Calculated properties

We ran DFT-r2SCAN on Ge$_{2}$TaO$_{6}$ (P2$_{1}$/c) and found that its formation enthalpy is -2.12 eV per atom.

We ran r2SCANh on V$_{2}$O$_{5}$ (Pnma) and found that its calculated energy gap is 3.30 eV. In the lab, V2O5 (orthorhombic layered (Pmmn)) shows an optical gap of 2.38 eV (optical reflectance).

We ran DFT-r2SCAN on Mn$_{2}$AsTe (I4/mmm) and found that its maximum local moment m$_{max}$ is 4.01 μ_B, its volume magnetization μ$_{0M}$ is 0.00 T and its lowest energy among non-FM spin configurations, referenced to FM is -335.3 meV per magnetic atom.

We ran DFT-r2SCAN on BaMn$_{2}$N$_{2}$ (I4/mmm) and found that its bulk modulus B$_{0}$ is 93 GPa.

When CrI2 (Cmc21) is calculated with r2SCAN+rVV10, the net magnetization is 0.00 Bohr magnetons per atom.

We ran r2SCAN+rVV10 on Pt2ZrSe4 (C2/m) and found that its mass per unit volume is 8.67 g/cm³, its formation energy with respect to competing phases is 152 meV/atom, its cohesive energy is 4.90 eV per atom and its total DOS at the Fermi energy is 0.27 per eV per atom.

When ZnAlPO (P1) is calculated with r2SCAN+rVV10, the net magnetization is 0.00 Bohr magnetons per atom.

We ran r2SCAN+rVV10 on FeIn$_{2}$Se$_{3}$S (Pc) and found that its mass per unit volume is 5.29 g/cm³, its formation energy with respect to competing phases is 82 meV/atom, its cohesive energy is 3.61 eV per atom and its total DOS at the Fermi energy is 0.10 per eV per atom.

We ran DFT-r2SCAN on AgClF (P41) and found that its cell volume per atom is 19.9 Å^3/atom.

We ran DFT-r2SCAN on SrSc$_{2}$O$_{2}$ (P4/mmm) and found that its mass per unit volume is 3.08 g/cm³, its cohesive energy is 5.50 eV per atom and its total DOS at the Fermi energy is 0.517 per eV per atom.

When Au$_{4}$MoO$_{4}$ (Pca2$_{1}$) is calculated with DFT-r2SCAN, the cell volume per atom is 14.8 Å^3/atom.

We ran r2SCAN+rVV10 on ScNi$_{3}$ (Pm-3m) and found that its formation enthalpy is -0.36 eV per atom.

We ran DFT-r2SCAN on La2ZnO4 (P4/nmm) and found that its mass per unit volume is 6.71 g/cm³ and its cohesive energy is 6.01 eV per atom.

When Fe$_{2}$O$_{3}$·2H$_{2}$O (C2) is calculated with derived from the RPA on the spins' coupling (on r2SCAN+U's orbitals), the RPA stabilization energy of the lowest antiferro- or ferrimagnetic order over FM is 289 meV per magnetic atom.

When P$_{2}$O$_{5}$ (Pmn2$_{1}$) is calculated with r2SCAN+rVV10, the bulk modulus B$_{0}$ is 48 GPa. Experiment gives P2O5 (amorphous) a bulk modulus of 24.8 GPa (293 K).

We ran DFT-r2SCAN on MgBeO$_{2}$ (I-42d) and found that its net magnetization is 0.00 Bohr magnetons per atom.

We ran DFT-HSE06 on Rb$_{2}$UO$_{4}$ (I4/mmm) and found that its calculated smallest direct gap is 4.02 eV, its mass per unit volume is 5.91 g/cm³ and its formation energy with respect to competing phases is -86 meV/atom.

We ran DFT-r2SCAN on MgTiNb$_{2}$ (P4/nmm) and found that its net magnetization is 0.00 Bohr magnetons per atom.

When HfSn$_{2}$ (P4/mmm) is calculated with DFT-r2SCAN, the formation enthalpy is -0.20 eV per atom.

We ran r2SCAN+rVV10 on PtIrBr$_{7}$ (Fddd) and found that its mass per unit volume is 6.47 g/cm³, its formation energy with respect to competing phases is 2 meV/atom and its cohesive energy is 3.02 eV per atom.

We ran r2SCAN+U+rVV10 on YBiCoO4(O2) (P-1, no. 2) and found that its maximum local moment m$_{max}$ is 1.12 μ_B, its volume magnetization μ$_{0M}$ is 0.05 T and its lowest energy among non-FM spin configurations, referenced to FM is -20 meV per magnetic atom.

When InPaO$_{4}$ (Pbcn) is calculated with DFT-r2SCAN, the bulk modulus B$_{0}$ is 170 GPa.

We ran GW (G₀W₀@r2SCAN) on Tl(NO$_{3}$)$_{3}$ (R-3c) (start: r²SCAN) and found that its calculated energy gap is 4.05 eV.

When Sn$_{5}$Te$_{4}$ (P4/nmm) is calculated with r2SCAN+rVV10, the net magnetization is 0.00 Bohr magnetons per atom.

We ran DFT-r2SCAN on Bi$_{6}$IrO$_{12}$ (R-3) and found that its energy lowering from the most stable collinear to a spiral spin structure is 0.0 meV per magnetic atom, its relative reduction in the energy cost of a spin twist due to competing magnetic couplings is 0.00 %, its deviation from collinearity of the nearest mutually rotated spins in the spin spiral is 0.00 ° and its spin-spiral rotation angle per unit length is 0 ° per nm.

We ran DFT-r2SCAN on CaH2 (P-62m) and found that its mass per unit volume is 2.00 g/cm³ and its cohesive energy is 2.92 eV per atom. When CaH2 (Pnma) is measured, the cohesive energy is 2.75 eV per atom. When CaH2 (orthorhombic, Pnma) is measured, the density is 1.902 g/cm³.

When Be$_{4}$Ga$_{2}$Ge$_{3}$SiN$_{10}$ (P2) is calculated with r2SCANh, the cell volume per atom is 9.4 Å^3/atom.

When In$_{4}$WO$_{5}$ (P-3m1) is calculated with DFT-r2SCAN, the maximum local moment m$_{max}$ is 0.77 μ_B, the volume magnetization μ$_{0M}$ is 0.10 T, the spin polarization ratio at the Fermi energy (absolute value) is 50 % and the lowest energy among non-FM spin configurations, referenced to FM is 13 meV per magnetic atom.

We ran r2SCAN+U on Mg$_{5}$Mo$_{2}$O$_{8}$ (I4/mmm) and found that its net magnetization is 0.00 Bohr magnetons per atom.

We ran DFT-r2SCAN on YFe4B (P6/mmm) and found that its net magnetization is 1.40 Bohr magnetons per atom.

We ran DFT-r2SCAN on CaMn$_{2}$GeN$_{4}$ (P2$_{1}$/c) and found that its maximum local moment m$_{max}$ is 3.55 μ_B, its volume magnetization μ$_{0M}$ is 0.00 T, its spin polarization ratio at the Fermi energy (absolute value) is 0.00 % and its lowest energy among non-FM spin configurations, referenced to FM is -185 meV per magnetic atom.

We ran r2SCAN+rVV10 on SrCoMoN$_{3}$ (P2$_{1}$/c) and found that its net magnetization is 0.00 Bohr magnetons per atom.